compound; space group; system; theory; remark; result; observed
Hf2Pb2C (hafnium lead carbide); R-3m, #166; -; PBEsol; -; "density 12.65 g/cm³; mean distance to the nearest neighbour 2.639 Å; lattice constant a 3.313 Å; lattice constant c 32.43 Å; mean distance from the Pb site to its 10 nearest neighbours 3.273 Å"; -
intermetallic Mn5Rh; P4/mmm, #123; -; PBEsol; -; energy of formation 0.07 eV per atom; -
LaPdCuLi; R3m; +3.6% shear strain between [11-20] and [1-100]; PBEsol; -; "density of states within about 0.2 eV of the Fermi level 0.498 states/eV per atom; mean Fermi velocity 4.307 10⁵ m/s; energy relative to the unstrained cell 2.164 meV/atom; shear stress 0.975 GPa"; -
Al4Mg4CaSrN8; P1, #1; under biaxial strain of +1.5% in the (001) plane; vdW-DF2; -; volume 13.0 Å³ per atom; -
LaCo2P (lanthanum cobalt phosphide); Cmmm, #65; FM state; PBEsol; -; "lattice constant a 3.761 Å; lattice constant b 16.87 Å; lattice constant c 3.920 Å; density 7.688 g/cm³; mean distance to the nearest neighbour 2.436 Å"; -
intermetallic Ti3Cu4; I4/mmm, #139; under biaxial strain of +1.2% in the (001) plane; LDA; -; "density of states within about 0.2 eV of the Fermi level 0.609 states/eV per atom; spin polarisation near the Fermi level 0.60 %; largest spin moment on one atom 0.196 μB"; unstrained Ti3Cu4 (I4/mmm): ordered moment 0.17 μB (single crystal, for Ti, 5 K, single-crystal neutron diffraction)
BiCdAsO5; P-1, #2; under biaxial strain of -3% in the (001) plane; r2SCAN; -; "energy relative to the unstrained cell 10.99 meV/atom; mean in-plane stress, positive in tension -3.985 GPa"; -
RbPbTe2 (rubidium lead telluride); I4/mcm, #140; -; HSE06; -; density of states within about 0.2 eV of the Fermi level 0.298 states/eV per atom; -
Ni9ZnSb2 (nickel zinc antimonide); P4/mmm, #123; -; SevenNet-0 (machine-learned potential); -; "shear modulus (Hill average) 52.71 GPa; Young's modulus (Hill average) 144.4 GPa; elastic constant C11 238.6 GPa; elastic constant C12 154.1 GPa; elastic constant C13 160.4 GPa; elastic constant C33 240.1 GPa"; -
Ti2Cr2C3 (titanium chromium carbide); R3m, #160; -; mBEEF; -; net moment 0.42 μB per atom; -
BaMg2Si2O7; C2/c; -1% uniaxial strain along [100]; HSE06; -; calculated band gap 6.51 eV; -
intermetallic Sr4PdCu3; Pmm2, #25; -; MACE-MPA-0 (machine-learned potential); -; bulk modulus 28 GPa; -
Al3Ga3Sb2PAs3; Cm, #8; -; SCAN; doubtful; mean electron mass 0.22 electron masses; -
Mo2WN (molybdenum tungsten nitride); P6_3/mmc, #194; -; SevenNet-0 (machine-learned potential); -; "shear modulus (Hill average) 49.61 GPa; Young's modulus (Hill average) 140.2 GPa; elastic constant C11 358.2 GPa; elastic constant C12 269.6 GPa; elastic constant C13 215.0 GPa; elastic constant C33 331.0 GPa"; -
intermetallic Co2Ir3Al4; Pmmm, #47; magnetic ordering: UUD; r2SCAN; doubtful; energy relative to the parallel start 1.637 meV per Co atom; -
CaCrF5; Immm; -; PBEsol+DMFT; -; "largest lasting moment of a d shell in the paramagnet 2.930 μB; largest instantaneous moment of a d shell 3.012 μB"; -
intermetallic NbMo8; I4/mmm, #139; under biaxial strain of +1% in the (001) plane; r2SCAN; -; "lattice constant a 9.593 Å; lattice constant c 3.146 Å; density 9.872 g/cm³; mean distance to the nearest neighbour 2.727 Å; shortest distance from Mo to its first shell of neighbours 2.701 Å; longest distance from Mo to its first shell of neighbours 2.781 Å"; -
aluminum; Fm-3m, #225; +3.38% [001]/[110] shear strain; r2SCAN+D4; -; calculated band gap 0.00 eV; unstrained Al (Fm-3m): band gap 0 eV (a metal, no gap)
Gd3ZrO (gadolinium zirconium oxide); P-4m2, #115; -; PBEsol; -; net moment 0.00 μB per atom; -
MgCdHg4S6 (magnesium cadmium mercury sulfide); Cm, #8; +1.6% uniaxial deformation along [100]; r2SCAN; -; mean electron mass 0.10 electron masses; -
Sn2Pb3Si3 (tin lead silicide); Amm2, #38; under biaxial strain of +0.75% in the (001) plane; PBEsol; -; "energy relative to the unstrained cell 0.678 meV/atom; mean in-plane stress, positive in tension 0.461 GPa"; -
Sc2Ge3S3Te3; R3m, #160; -; r2SCAN+SOC; doubtful: it includes the strain energy of another functional's geometry; energy of formation -0.75 eV per atom; -
titanium monosulfide; P-6m2, #187; biaxially strained by +2.4% in the (11-20) plane, cell otherwise fixed; r2SCAN; -; "mean distance to the nearest neighbour 2.516 Å; shortest distance from Ti to its first shell of neighbours 2.516 Å; longest distance from Ti to its first shell of neighbours 2.532 Å"; -
intermetallic Ta2Nb7; C2/m, #12; under 2 GPa; SG4; -; density of states within about 0.2 eV of the Fermi level 1.399 states/eV per atom; -